Benchmark for rocksaline MgWN2

Lattice constant a
- experiment: 2.911 Å (laboratory powder XRD)
- calculated, r2SCAN: 2.913 Å
- calculated, HSE06: 2.9 Å

Lattice constant c
- experiment: 10.586 Å (laboratory powder XRD)
- calculated, r2SCAN: 10.56 Å
- calculated, HSE06: 10.54 Å